Simulation summary

Sc2AlGaO6 [#146]
functional: SevenNet-0 (machine-learned potential)
average volume per atom: 10.6 Å^3/atom

In3GaSb4 [#215]
functional: DFT-r2SCAN
average volume per atom: 33.6 Å^3/atom

In5Al3P3Sb5 [#6]
functional: DFT-r2SCAN
average volume per atom: 29.2 Å^3/atom

wurtzite CdO [P63mc]
functional: SevenNet-0 (machine-learned potential)
average volume per atom: 17.0 Å^3/atom
expt.: CdO (Fm-3m): volume = 12.95 Å³/atom (diffraction)